Calculated properties

orthorhombic SiGe (Pmma, no. 51), V_{Si}[0], 32-atom supercell, Si-rich conditions by MACE-MPA-0 (machine-learned potential) → formation energy 2.24 eV
tetragonal TaSiC2 (P-4m2, no. 115) by GGA-PBEsol → volume 12.2 Å³ per atom
trigonal SnSi2Ge3 (P3m1, no. 156) by GGA-PBEsol (remark: without LO-TO splitting) → highest zone-center phonon 389 cm⁻¹
vanadium(III) chloride (VCl3), sheet by WC → magnetic moment 0.50 μB per atom
monoclinic PdSeS(010) surface (P21/c, no. 14), 8.5 Å thick film by HSE → theoretical band gap 0.60 eV; vs measured: bulk PdSeS (alloy, Pbca): band gap = 0.65 eV
1T-TiS2 (P-3m1), neutral Ti vacancy, under +1.5% of biaxial strain in the (0001) plane, 27-atom cell, Ti-rich by LDA (remark: doubtful: it includes the strain energy of another functional's geometry) → formation energy 6.86 eV
hexagonal WSeTe (P63mc, no. 186) by GGA-PBE → electron effective mass 0.46 electron masses
Mg4SeTe3 (Cm), (010) surface, 4.5 Å film by GGA-PBE → surface energy 0.26 J/m²
tetragonal SnGeO2 (P4/nmm, no. 129), V_{Ge}[0], 32-atom supercell, referenced to the pure elements by LDA (remark: doubtful: it includes the strain energy of another functional's geometry) → formation energy 1.83 eV
rutile-type cobalt fluoride by RPBE → largest spin moment on one atom 2.646 μB; vs measured: ordered moment = 2.57 μB (for Co, at a low temperature)
cubic Co5O8 (F-43m, no. 216), Cu_{Co} (4-fold site), 1 in every 10 substituted by GGA-PBEsol (remark: doubtful) → density of states within about 0.4 eV of the Fermi level 0.719 states/eV per atom, spin polarisation near the Fermi level -56.56 %
rock-salt thorium mononitride (Fm-3m, no. 225), Cl_{N}, 1 in every 16 substituted by GGA-PBEsol → density of states within about 0.4 eV of the Fermi level 0.424 states/eV per atom
Pb3I5Cl, sheet by HSEsol (remark: doubtful) → ionization energy 6.99 eV
Cd2HgS2Te (P3m1), (11-20) surface, 8.6 Å film by GGA-PBE (remark: doubtful: it includes the strain energy of another functional's geometry) → surface energy 0.17 J/m²
rhombohedral Rb2SBr3I3 (R3m, no. 160) by GGA-PBEsol → density 4.401 g/cm³, mean distance to the nearest neighbour 2.852 Å, lattice constant a 7.643 Å, lattice constant c 18.42 Å, mean distance from Rb to its 12 nearest neighbours 3.803 Å
monoclinic HfZrS3Te (Cm, no. 8), sheet, 1-layer by GGA-PBE → theoretical band gap 0.00 eV